DFT results

| Compound | Space group | Functional | Remark | Result | experiment |
|---|---|---|---|---|---|
| CuGaGe2P4 | I-42m | HSE06+D3 | - | calculated minimum direct band gap 1.06 eV; calculated Eg (with SOC) 0.82 eV; D_calc 4.45 g/cc; energy above the lowest-energy combination of other phases 18 meV per atom | - |
| Cs20BiAs3S16F8 | P1 | HSEsol | - | calculated minimum direct band gap 2.48 eV; calculated Eg (with SOC) 2.52 eV; D_calc 3.65 g/cc; energy above the lowest-energy combination of other phases 54 meV per atom | - |
| BaZnSe2 | Pnma | DFT-HSE06 | - | calculated minimum direct band gap 2.45 eV; calculated Eg (with SOC) 2.38 eV | - |
| matlockite-type strontium fluoroiodide | - | DFT-HSE06 | - | calculated minimum direct band gap 5.53 eV | - |
| SrTa2N4 | Cmcm | DFT-HSE06 | - | calculated minimum direct band gap 1.37 eV; calculated Eg (with SOC) 1.10 eV | - |
| MgZnSnO4 | Imma | DFT-HSE06 | - | calculated minimum direct band gap 3.94 eV | - |
| NaY6Zr2N9 | R3m | DFT-r2SCAN | - | calculated minimum direct band gap 1.24 eV | - |
| ordered Cs0.25Na0.75Li3GeO4 | I4/m | DFT-HSE06 | - | calculated minimum direct band gap 5.85 eV | - |
| AgTaSiO5 | C2/c | DFT-HSE06 | - | calculated minimum direct band gap 4.36 eV; calculated Eg (with SOC) 4.16 eV; D_calc 6.47 g/cc; energy above the lowest-energy combination of other phases 6 meV per atom | - |
| Mg10Ni5Sc4O21 | C2/m | DFT-HSE06 | - | calculated minimum direct band gap 5.15 eV; energy above the lowest-energy combination of other phases 51 meV per atom | - |
| Hg2InNbO6 | R-3 | DFT-HSE06 | - | calculated minimum direct band gap 2.64 eV; calculated Eg (with SOC) 2.57 eV | - |
| Mg2HgZnO4 | Pmn21 | DFT-HSE06 | - | calculated minimum direct band gap 2.23 eV; D_calc 6.01 g/cc; energy above the lowest-energy combination of other phases 88 meV per atom | - |
| CsCa2NH2 | P-3m1 | r2SCAN+rVV10 | - | calculated minimum direct band gap 0.69 eV | - |
| Sr2Pb5Cu2S8 | P-1 | DFT-HSE06 | - | calculated minimum direct band gap 1.86 eV | - |
| LaTaO4 (lanthanum tantalate) | P2_1 | DFT-HSE06 | - | calculated minimum direct band gap 4.99 eV; calculated Eg (with SOC) 4.93 eV; D_calc 7.76 g/cc; energy above the lowest-energy combination of other phases -52 meV per atom | - |
| V2(OH)2C | C2/m | r2SCAN+D4 | - | calculated minimum direct band gap 0.86 eV | - |
| CsBiTeS | P2_1/c | DFT-HSE06 | - | calculated minimum direct band gap 1.76 eV; calculated Eg (with SOC) 1.11 eV | - |
| ordered Cs0.5RbNa0.5WS4 | P-3m1 | HSE06+D3 | - | calculated minimum direct band gap 2.92 eV; D_calc 3.88 g/cc | - |
| Cs2SrTaO4F | Cmcm | DFT-HSE06 | - | calculated minimum direct band gap 5.74 eV | - |
| Zn3Ge5Re4O6N10 | R3m | DFT-r2SCAN | - | calculated minimum direct band gap 2.36 eV | - |
| Pr2O3 | Ia-3 | DFT-HSE06 | 4f levels left out | calculated minimum direct band gap 5.08 eV | - |
| Ac2Te2O7 | Fd-3m | DFT-r2SCAN | - | calculated minimum direct band gap 2.07 eV | - |
| CoVO4 | C2/m | r2SCAN+U | - | calculated minimum direct band gap 2.34 eV | - |
| Ba4W3S7 | Fm-3m | DFT-HSE06 | - | calculated minimum direct band gap 1.49 eV; calculated Eg (with SOC) 1.46 eV | - |
| Na3Zn2SbO6 | C2/m | DFT-HSE06 | - | calculated minimum direct band gap 4.12 eV | - |
| RuGe20Te2 | P-3m1 | r2SCANh | - | calculated minimum direct band gap 0.44 eV; D_calc 5.66 g/cc; energy above the lowest-energy combination of other phases 37 meV per atom | - |
| Ba2PtSe | R-3m | DFT-HSE06 | - | calculated minimum direct band gap 2.14 eV; calculated Eg (with SOC) 1.91 eV | - |
| Ga2BAs3O12 | P6_3/m | DFT-r2SCAN | - | calculated minimum direct band gap 3.99 eV | - |
| La2UO6 | P2_12_12_1 | DFT-HSE06 | - | calculated minimum direct band gap 4.08 eV | - |
| CaIn2O4 (calcium indate) | Fd-3m | DFT-HSE06 | - | calculated minimum direct band gap 3.57 eV | CaIn2O4 (Pnma): band gap 3.2 eV (powder, approximate, RuO2-loaded photocatalyst) |
| chalcopyrite copper aluminum diselenide | I-42d | DFT-HSE06 | - | calculated minimum direct band gap 2.33 eV | band gap 2.67 eV (295 K) |
| GeSe2 (germanium diselenide) | P4_2/nmc | DFT-HSE06 | - | calculated minimum direct band gap 1.28 eV; calculated Eg (with SOC) 1.09 eV | GeSe2 (P21/c): band gap 2.5 eV (crystalline); GeSe2 (amorphous): optical gap 2.1 eV (298 K) |